Computed values

Cu1 Pd1 Pt1 V1 in F4̄3m, #216 by DFT (r2SCAN) => volume per atom 13.8 A^3/atom
Co1 Si1 Sm1 in P4/nmm, #129 by PET-OMat-S (machine-learned potential) => ΔHf -0.70 eV/atom
K8 Li3 Na1 Sb4 in Imm2, #44 by GW (G₀W₀@r2SCAN) => calculated VBM–CBM gap 1.38 eV
Cr3 Ge2 Mn3 in R32, #155 by DFT (LDA) (remark: doubtful: it includes the strain energy of another functional's geometry) => ΔHf -0.13 eV/atom
InS in Pnnm, +1.5% uniaxial strain along [100] by DFT (r2SCAN) => volume per atom 25.1 A^3/atom [experiment: unstrained InS (Pnnm): volume 23.29 Å³/atom (diffraction)]
Fe4 Ir1 Pd1 Si2 in P4̄m2, #115 by hybrid DFT (HSE06) => calculated VBM–CBM gap 0.00 eV
Al7P5As2 in I-4m2 by GFN1-xTB (tight binding) => volume per atom 21.5 A^3/atom
ZrScFe7 in Cm by DFT (PBEsol) => volume per atom 12.9 A^3/atom